First-principles data

r2SCAN gives NiMgN (No. 123) a volume of 11 Å³ per atom.
PET-OMat-S (machine-learned potential) gives Ba2SrAg (Pnma) a volume of 48 Å³ per atom.
PET-OMat-S (machine-learned potential) gives Ni3Co4 (No. 176) a volume of 11 Å³ per atom.
HSE06 predicts that CeCs2I5Br (No. 8) (remark: doubtful: this method may have relaxed the cell to another structure than the given one) has a volume of 49 Å³ per atom.
PBEsol predicts that Hf5TiSn2Ge (Amm2) has a volume of 20 Å³ per atom.
r2SCAN gives tetragonal TiPbO3 (remark: doubtful: it relaxed to a cell whose proportions differ from the given one's by over 8%) a volume of 13 Å³ per atom. Experiment gives it a volume of 12.66 Å³/atom (90 K, diffraction).
r2SCAN predicts that ZnCuSrGe2 (No. 129) has a volume of 19 Å³ per atom.
PBEsol predicts that Y2C3N6 (R-3c) has a volume of 16 Å³ per atom.
PET-OMAD-S (machine-learned potential) predicts that GaAlLi2K4P4 (No. 23) has a volume of 23 Å³ per atom.
r2SCAN predicts that NiCo4V (No. 12) (remark: doubtful) has a volume of 11 Å³ per atom.
r2SCAN gives Y2Se3S (No. 1) a volume of 26 Å³ per atom.
HSE06 predicts that Sc4BiTe3 (Pmm2) has a volume of 26 Å³ per atom.
optB88-vdW gives V2SeS3H2 (No. 6) a volume of 14 Å³ per atom.
PBEsol gives AgBa2Si (No. 160) a volume of 39 Å³ per atom.
PBEsol predicts that In2PdPtBa (No. 129) has a volume of 24 Å³ per atom.
r2SCAN gives InZnZr4 (No. 12) a volume of 21 Å³ per atom.
MACE-MPA-0 (machine-learned potential) predicts that Cd6Te5Se (No. 23) has a volume of 31 Å³ per atom.
rigid-ion Morse (force field) predicts that TiLi2O3 (No. 15) has a volume of 9 Å³ per atom.
PET-OMat-S (machine-learned potential) predicts that InAu4Pd (No. 2) has a volume of 18 Å³ per atom.
PET-OMat-S (machine-learned potential) gives ZrCr6Ge6 (P6/mmm) a volume of 14 Å³ per atom.
rVV10 gives VHf2Te6 (No. 12) a volume of 30 Å³ per atom.
HISS+SOC gives AgPt2IrO6 (No. 146) a volume of 11 Å³ per atom.
PBEsol predicts that TiCuNiAl (F-43m) has a volume of 13 Å³ per atom.
LDA predicts that MgGe2O3 (C2/m) has a volume of 14 Å³ per atom.